First-principles data

When orthorhombic Ga3As2N [Cmc21] is calculated with PW91 (remark: doubtful: it includes the strain energy of another functional's geometry), the formation energy from the elements is -0.27 eV/atom.

When monoclinic CdBiO2Br [P21/m] is calculated with r²SCAN (remark: doubtful: it includes the strain energy of another functional's geometry), the formation energy from the elements is -1.33 eV/atom.

We ran GGA-PBE on rhombohedral La6YLuO12 [R-3] and found that its formation energy from the elements is -3.51 eV/atom.

We ran GGA-PBE on orthorhombic MgZnSc2Al2O8 [Imm2] (remark: doubtful: it includes the strain energy of another functional's geometry) and found that its formation energy from the elements is -2.89 eV/atom.

We ran PET-MAD-S 1.6 (machine-learned potential) on orthorhombic HfZrB4 [Immm] and found that its formation energy from the elements is -1.08 eV/atom.

When ReAg2Cl6 [R-3] is calculated with r²SCAN (remark: doubtful: it includes the strain energy of another functional's geometry), the formation energy from the elements is -0.75 eV/atom.

We ran PET-OMat-S (machine-learned potential) on trigonal AuAg2 [P-3m1] and found that its formation energy from the elements is -0.04 eV/atom.

When Ag3AsS3 (R3c) is measured, the formation enthalpy is -111.3 kJ/mol (powder, 298 K, high-temperature reaction calorimetry). We ran PET-OMat-S (machine-learned potential) on proustite silver thioarsenite (remark: doubtful: it relaxed to a cell whose proportions differ from the given one's by over 8%) and found that its formation energy from the elements is -0.11 eV/atom.

We ran PET-MAD-S 1.6 (machine-learned potential) on tetragonal AgAu11In2Sn2 [I4/mmm] and found that its formation energy from the elements is -0.03 eV/atom.

We ran GGA-PBE on monoclinic Cu2AgTaS2Te2 [P2] and found that its formation energy from the elements is -0.44 eV/atom.

When a nanosheet of Ti2Sn2TeS3Se4 is calculated with GGA-PBE, the formation energy from the elements is -0.67 eV/atom.

When orthorhombic Ga3As2Sb [Imm2] is calculated with revPBE, the formation energy from the elements is -0.29 eV/atom.